Task: estimate the MACE-MPA-0 (machine-learned potential) result for Ga2AlP2Sb (P3m1) (on the lattice of Ga2AlAs2Sb) (remark: without LO-TO splitting).
Answer: highest-frequency Γ mode without LO–TO splitting 377 cm⁻¹

Q: What does AM05 give for H1 Na1 O1 (No. 160) (+0.75% shear strain between [0001] and [11-20])?
A: The strain energy is 0.046 meV/atom and the stress in shear is 0.194 GPa.

Q: What does DFT-PBEsol give for Pt3 Sn2 Zn3 (No. 187) (+3% biaxial strain in the (0001) plane, other dimensions held)?
A: The mean nearest-neighbour distance is 2.711 Å, the minimum first-shell distance around Sn is 2.789 Å and the maximum distance from Sn to its first-shell neighbors is 3.128 Å.

Q: What does GLLB-SC give for CaMgTe2 (P3m1) (+1.2% biaxial strain in the (0001) plane)?
A: The calculated smallest direct gap is 4.419 eV.

Task: estimate the DFT-PBEsol result for H1 Zr1 (No. 131) (on the lattice of TiH).
Answer: electronic density of states near the Fermi level (within about 0.2 eV) 0.480 states/eV per atom

Task: estimate the DFT-PBE result for Li2PdH4 (I4/mmm).
Answer: atomic volume 9.5 Å^3/atom

Q: What does SevenNet-l3i5 (machine-learned potential) give for Ag1 Cu1 Ga1 Ni1 (No. 216)?
A: The elastic stiffness c11 is 132.1 GPa, the elastic stiffness c12 is 133.0 GPa and the elastic stiffness c44 is 51.35 GPa.

Q: What does DFT (r2SCAN) give for ordered PbSe$_{0.6}$Te$_{0.4}$ (No. 12) (-0.8% biaxial strain in the (0001) plane)?
A: The maximum distance from Te to its first-shell neighbors is 3.236 Å and the strain along the (0001) plane normal is 0.832 %.

Task: estimate the DFT-PBEsol result for CaCu5-type LaCo$_{5}$.
Answer: lattice parameter along the a axis 4.927 Å, c 3.925 Å, crystallographic density D$_{x}$ 8.727 g/cm3, mean nearest-neighbour distance 2.494 Å, minimum first-shell distance around Co 2.424 Å and maximum distance from Co to its first-shell neighbors 2.463 Å
Experimentally, LaCo5 (P6/mmm) has a = 5.109, c = 3.97 Å (diffraction) and a density of 8.03 g/cm³ (X-ray density).

Q: What does PW91 give for Al1 As6 Ga5 (No. 156) (-2.4% biaxial strain in the (0001) plane)?
A: The electron effective mass is 0.06 m₀.

Q: What does PET-MAD-S 1.6+D3(BJ) (machine-learned potential) give for In2GaAlN4 (P3m1) (-1.2% uniaxial strain along [0001])?
A: The atomic volume is 13.0 Å^3/atom.

Q: What does HSE06@PBE give for Cs2RbInF6 (Fm-3m)?
A: The calculated smallest direct gap is 7.611 eV.

Q: What does MACE-MPA-0 (machine-learned potential) give for Co2 Cu1 Fe1 Ni4 (No. 25)?
A: The K$_{0}$ is 192 GPa.

Task: estimate the DFT (LDA) result for Ca3 O7 P1 V1 (No. 107).
Answer: calculated bandgap 0.00 eV

Q: What does DFT (LDA) give for In4AlN5 (I4/mmm)?
A: The electron effective mass is 0.11 m₀.

Task: estimate the rigid-ion Morse (force field) result for ordered Zr$_{0.25}$Ti$_{0.75}$O$_{2}$ (No. 8) (+1.6% biaxial strain in the (100) plane).
Answer: atomic volume 13.1 Å^3/atom

Q: What does PET-OMat-S (machine-learned potential) give for Ir1 Pt7 Si8 (No. 6)?
A: The E$_{form}$ is -0.69 eV per atom.

Task: estimate the PET-OMat-S (machine-learned potential) result for As1 Cd2 Cl1 (No. 156).
Answer: lowest zone-center optical phonon frequency (negative if imaginary) 28.69 cm⁻¹

Q: What does DFT-PBEsol give for Li2 Nb1 O6 Sb1 (No. 148)?
A: The K$_{0}$ is 148 GPa.

Task: estimate the DFT-PBE result for Ge1 Hf5 N8 (No. 82) (-2.25% biaxial strain in the (001) plane, other dimensions held) (remark: doubtful).
Answer: strain energy 10.71 meV/atom

Q: What does RPBE give for mu-Nb$_{7}$Ni$_{6}$?
A: The electronic density of states near the Fermi level (within about 0.4 eV) is 1.073 states/eV per atom.

Q: What does SevenNet-l3i5 (machine-learned potential) give for Co3 Mn3 Sn2 (No. 99) (remark: not the ground state)?
A: The K$_{0}$ is 36 GPa.

Task: estimate the MACE-MPA-0 (machine-learned potential) result for Ba4 O1 Se3 (No. 221).
Answer: K$_{0}$ 42 GPa

Q: What does DFT-PBE give for α-CuInSe$_{2}$ (+1% uniaxial strain along [001]) (remark: doubtful)?
A: The longitudinal stress in uniaxial tension (+) or compression (−) is 0.312 GPa.

Task: estimate the SevenNet-l3i5 (machine-learned potential) result for Ag1 Cl6 Cs2 Y1 (No. 225).
Answer: longitudinal sound speed in the polycrystalline material 3.006 km/s, isotropic aggregate V$_{S}$ 1.399 km/s and θ$_{D}$ from elastic constants 147.7 K

Task: estimate the DFT (r2SCAN) result for F6 Li2 Mn1 (No. 136).
Answer: largest on-site spin moment 2.779 μ_B

Task: estimate the DFT-PBE result for ordered GaP$_{0.4}$As$_{0.4}$Sb$_{0.2}$ (No. 119).
Answer: electron effective mass 0.05 m₀

Q: What does DFT-PBEsol give for Ag1 H1 S1 Sr1 (No. 129) (on the lattice of SrAgSF)?
A: The electron effective mass is 0.25 m₀.

Task: estimate the DFT (r2SCAN) result for Si5 W3 Zr1 (No. 8).
Answer: mean bond length between the Zr site and its 4 nearest neighbours 2.595 Å

Q: What does hybrid DFT (HSE06) give for Ag1 Cs6 Cu1 O2 (No. 187) (-1.5% biaxial strain in the (0001) plane) (remark: doubtful: the differences between the cells may be largely numerical noise or rounding)?
A: The calculated smallest direct gap is 2.322 eV.

Q: What does PBE+U give for Li4Cu2Mn3F18 (C2)?
A: The E$_{form}$ is -2.65 eV per atom.

Task: estimate the DFT-PBEsol result for Co3 Ge1 Si2 Ti3 (No. 174) (-2% biaxial strain in the (0001) plane).
Answer: atomic volume 12.5 Å^3/atom